Formula; Symmetry; Case; Functional; Remark; Result; observed
Fe6AlSnC2; P4/mmm; P4/mmm order with 67% unlike pairs; r2SCAN; -; "density of states within about 0.4 eV of the Fermi level 0.669 states/eV per atom; spin polarisation near the Fermi level -46.81 %; largest spin moment on one atom 2.030 μB; energy relative to the Fm-3m order -5.278 meV/atom"; -
Co5Cu4Ge2Sb; P3m1; -; OFR2; -; "density of states within about 0.4 eV of the Fermi level 0.769 states/eV per atom; spin polarisation near the Fermi level -44.63 %; largest spin moment on one atom 1.519 μB"; -
L12 FePd3; -; AFM, alternating (001) planes; PBEsol; -; "density of states within about 0.4 eV of the Fermi level 1.047 states/eV per atom; largest spin moment on one atom 3.265 μB; energy relative to the ferromagnetic start 45.80 meV per Fe atom"; FePd3 (Cu3Au type, Pm-3m): ordered moment = 3.1 μB (for Fe, atomically ordered, neutron diffraction)
CoN; Fm-3m; -; PBEsol; -; density of states within about 0.4 eV of the Fermi level 1.376 states/eV per atom; -
Ca2Cu9Sr; R-3m; -; PBEsol; -; density of states within about 0.4 eV of the Fermi level 0.448 states/eV per atom; -
Al5CoNbRu5; I-4m2; -; HSEsol+SOC; -; density of states within about 0.4 eV of the Fermi level 0.326 states/eV per atom; -
LaPdZn; Pnma; +2% uniaxial strain parallel to [001]; optB88-vdW; -; density of states within about 0.4 eV of the Fermi level 0.660 states/eV per atom; -
Ba3O6V2; I4/mmm; -; OFR2; -; "density of states within about 0.4 eV of the Fermi level 0.448 states/eV per atom; spin polarisation near the Fermi level 75.59 %; largest spin moment on one atom 1.522 μB"; -
B2Ba2CoO6; R-3m; -; optB88-vdW; doubtful: the average over energy may be far from the value at the Fermi level itself, and can even change the other way; density of states within about 0.4 eV of the Fermi level 0.339 states/eV per atom; -
ordered Sb2Se0.5S0.5; P-3m1; -; r²SCAN+rVV10; -; density of states within about 0.4 eV of the Fermi level 0.468 states/eV per atom; -
Bi2CoFeO8; Cmmm; at a pressure of 1.5 GPa; PBEsol; -; "density of states within about 0.4 eV of the Fermi level 0.512 states/eV per atom; spin polarisation near the Fermi level -41.03 %; largest spin moment on one atom 2.028 μB"; -
Co5MoRuW; C2; uniaxial ε_[010] = -2.4%, ε⊥ = 0; optPBE-vdW; -; density of states within about 0.4 eV of the Fermi level 0.902 states/eV per atom; -
As2PdU; P4/nmm; -; r2SCAN; -; "density of states within about 0.4 eV of the Fermi level 0.861 states/eV per atom; largest spin moment on one atom 1.974 μB"; ordered moment = 1.69 μB (for U, at 8.7 K, by neutron diffraction)
Lu6Se5; C2/m; -1.6% biaxial strain parallel to (001); r2SCAN; -; "density of states within about 0.4 eV of the Fermi level 0.514 states/eV per atom; energy relative to the unstrained cell 4.511 meV/atom; mean in-plane stress, positive in tension -1.831 GPa"; -
Se7Sn2TeZr2; Pm; -; r²SCAN+D3(BJ); -; density of states within about 0.4 eV of the Fermi level 0.212 states/eV per atom; -
AsW; Cmcm; -3% biaxial strain parallel to (001); TM; -; density of states within about 0.4 eV of the Fermi level 0.586 states/eV per atom; -
Ga2Pd3SnSr3; Imm2; -; PBEsol; -; "density of states within about 0.4 eV of the Fermi level 0.493 states/eV per atom; energy relative to the Amm2 order 2.065 meV/atom"; -
Au2PdTa3Zn6; Cmmm; -; PBEsol; -; "density of states within about 0.4 eV of the Fermi level 0.394 states/eV per atom; shear modulus (Hill average) 56.88 GPa; Young's modulus (Hill average) 152.8 GPa; Poisson's ratio (Hill average) 0.343; longitudinal speed of sound in a polycrystal 4.261 km/s; transverse speed of sound in a polycrystal 2.084 km/s"; -
Cu2ScZn; P4/mmm; ordered, space group P4/mmm, 33% unlike pairs; PBEsol; -; "density of states within about 0.4 eV of the Fermi level 0.571 states/eV per atom; energy relative to the Fm-3m order 89.92 meV/atom"; -
MnPd4Pt; C2/m; +3% biaxial strain in the (001) plane; PBEsol; -; "density of states within about 0.4 eV of the Fermi level 1.112 states/eV per atom; largest spin moment on one atom 3.955 μB; energy relative to the unstrained cell 25.91 meV/atom; mean in-plane stress, positive in tension 8.718 GPa"; -
Au2In6Pd; C2/m; C2/m ordering; EV93; -; density of states within about 0.4 eV of the Fermi level 0.348 states/eV per atom; -
LiMgPdSn; F-43m; -; WC; -; density of states within about 0.4 eV of the Fermi level 0.298 states/eV per atom; -
ScTiPbN; P-3m1; P-3m1 order with 0% unlike pairs; LDA; -; density of states within about 0.4 eV of the Fermi level 0.494 states/eV per atom; -
GeMn2Pd4Si; Amm2; AFM, alternating (010) planes; r2SCAN; -; "density of states within about 0.4 eV of the Fermi level 0.335 states/eV per atom; largest spin moment on one atom 4.091 μB"; -
VNb2WSe8; Pmm2; -; rVV10; -; "density of states within about 0.4 eV of the Fermi level 0.467 states/eV per atom; largest spin moment on one atom 1.164 μB"; -
Ag2AsCuSe4; Ama2; -; r2SCAN; -; density of states within about 0.4 eV of the Fermi level 0.507 states/eV per atom; -
CoCu3Pt4; I4/mmm; -; HSE06; -; "density of states within about 0.4 eV of the Fermi level 0.371 states/eV per atom; largest spin moment on one atom 2.540 μB"; -
Fe7Mn3Ni3Pd; P4mm; -; PBEsol; doubtful; "density of states within about 0.4 eV of the Fermi level 1.026 states/eV per atom; spin polarisation near the Fermi level -15.08 %; shear modulus (Hill average) 119.7 GPa; Young's modulus (Hill average) 300.8 GPa; elastic constant C11 444.1 GPa; elastic constant C12 32.43 GPa"; -
AlGaSnBi2; P42/mmc; -; r²SCAN-L; -; density of states within about 0.4 eV of the Fermi level 0.507 states/eV per atom; -
AlNi2Pt3; Cmmm; -; HISS; -; "density of states within about 0.4 eV of the Fermi level 0.281 states/eV per atom; spin polarisation near the Fermi level -17.49 %; largest spin moment on one atom 0.997 μB"; -
S2Se2TiW; P-3m1; -; r²SCAN+D3(BJ); -; density of states within about 0.4 eV of the Fermi level 0.247 states/eV per atom; -
GaGeIn2Zn2; P-1; ordered, space group P-1, 67% unlike pairs; HSE06; -; density of states within about 0.4 eV of the Fermi level 0.310 states/eV per atom; -